Simulation summary

- HgZn₂Se₃ in P1, No. 1, on the lattice of Zn2HgS3: HSE06 theoretical Eg 1.37 eV
- BiAg₄ in C2/m, No. 12: r2SCAN K0 81 GPa
- alpha-PbO2-type GeO₂ in Pbcn, No. 60, -3% biaxial strain in the (010) plane, other dimensions held: LDA strain energy per atom 32.09 meV per atom, mean in-plane normal stress in the tension-positive convention -20.00 GPa
- SiP in R3m, No. 160: rVV10 G_VRH 28.94 GPa, Hill-averaged Young's modulus 70.81 GPa, stiffness matrix element C11 169.4 GPa, stiffness matrix element C12 33.93 GPa, stiffness matrix element C13 11.40 GPa
- CuNiCo in P3m1, No. 156, at 4 GPa: rSCAN net magnetic moment μ 0.82 μ_B/atom
- β-Co, -3% uniaxial strain along [001]: HISS average DOS within approximately ±0.2 eV of the Fermi level 0.425 states/eV per atom, spin polarisation of the electronic states near the Fermi level -58.12 %, largest local spin magnetic moment μ_spin 1.941 μ_B; vs experiment: Co (cubic close-packed (fcc), nanocrystalline, Fm-3m): ordered moment = 1.8 μB (film, 21.6 nm, for Co, 300 K, SQUID magnetometry)
- TiFePt2 in I4/mmm: r2SCAN formation enthalpy -0.78 eV/atom
- Pd₃PtP in C2/m, No. 12, -1% biaxial strain in the (001) plane: mBEEF average DOS within approximately ±0.2 eV of the Fermi level 0.395 states/eV per atom, strain energy per atom 3.471 meV per atom, mean in-plane normal stress in the tension-positive convention -3.813 GPa
- GeSc2S4 in C2/m: PET-MAD-S 1.6 (machine-learned potential) formation enthalpy -1.62 eV/atom
- Ca3La3As2PS3 in Cm: HSE06 formation enthalpy -1.98 eV/atom
- C₂N₄O₄Te₃ in C2/c, No. 15: rVV10 formation enthalpy 0.35 eV/atom
- Co₈Y₂SiGe in Immm, No. 71: r2SCAN net magnetic moment μ 1.05 μ_B/atom